NaAlSe₂ (space group #15) by r2SCAN => atomic volume 25.2 Å³/atom
GeP (space group P-3m1), on the lattice of SiP by HSE06+D3(BJ) => calculated band gap Eg 0.00 eV [measured: unstrained GeP (C2/m): band gap 0.9 eV]
SrPb₂O₂I₂ (space group #12) by r2SCAN+rVV10 => distance from iodine to the closest atom in its first coordination shell 3.239 angstrom, longest I bond length in the first coordination shell 3.239 angstrom
CsSrH₂F (space group #123), at 1 gigapascals by DD-r2SCANH+SOC => calculated lowest direct bandgap 5.357 eV
ZrTaB4 (space group P6/mmm), 1 + 1 superlattice by GAM => density of states within about 0.4 eV of the Fermi energy 0.203 states/eV per atom, unscreened plasma energy averaged over polarisation directions 7.548 eV, basal-plane Drude plasma energy ħω_p 7.655 eV, Drude ħω_p (c-axis component) 7.327 eV, orientationally averaged ρλ figure of merit 8.737 10⁻¹⁶ Ω m², resistivity–mean free path product in the basal plane 8.514 10⁻¹⁶ Ω m²
Ba₄MgSe₅ (space group #166) by mBEEF => atomic volume 33.3 Å³/atom
NaCuAl₂O₄ (space group #166), superlattice with a 1 + 1 repeat by r2SCAN => optical reflectance for 589 nm light 10.48 %, 589 nm refractive index 1.958, extinction coefficient at 589 nm 0.006, 193 nm refractive index 1.781, extinction coefficient at 193 nm 0.382, threshold energy for strong absorption (10 per micrometer) 3.463 eV
VZr₃Ti₂N₆ (space group #164) by HSE12 => calculated band gap Eg 0.00 eV
LaRh₂B₂C (space group #139) by RPA@r2SCAN => formation energy per atom -0.59 eV/atom
Al₂C (space group #194) by PET-MAD-S 1.6 (machine-learned potential) => lowest zone-centre optic mode frequency (negative when imaginary) 90.17 cm⁻¹
CdZnHg₂STe₃ (space group #38) by r2SCAN => atomic volume 31.1 Å³/atom
AuAg (space group Pmmn) by LDA => formation energy per atom -0.04 eV/atom [measured: Ag0.5Au0.5 (alloy, Fm-3m): formation enthalpy -0.95 kcal/mol (solid solution)]
Nb2AuC (space group R-3m), +1.5% biaxial strain in the (10-10) plane by r2SCAN => a 3.148 angstrom, unit cell dimension c 21.10 angstrom, mass per unit volume 10.72 g/cm³, ⟨dNN⟩ 2.365 angstrom, distance from niobium to the closest atom in its first coordination shell 2.167 angstrom, longest Nb bond length in the first coordination shell 2.191 angstrom
NaAlSnPbO₆ (space group #146) by PBEsol => bulk modulus B0 130 GPa
Al₂BAs₃ (space group #44), under biaxial strain of -0.5% in the (100) plane by HSE06 => calculated lowest direct bandgap 1.790 eV, strain energy 0.693 meV atom⁻¹, mean biaxial stress (tension positive) -1.132 GPa
wolframite-type ZnMoO₄, (100) in-plane biaxial strain of -4.5%, no out-of-plane cell relaxation by HSE06 => calculated lowest direct bandgap 3.789 eV, strain energy 50.88 meV atom⁻¹, mean biaxial stress (tension positive) -18.40 GPa [measured: unstrained ZnMoO4 (wolframite, P2/c): band gap 3.22 eV]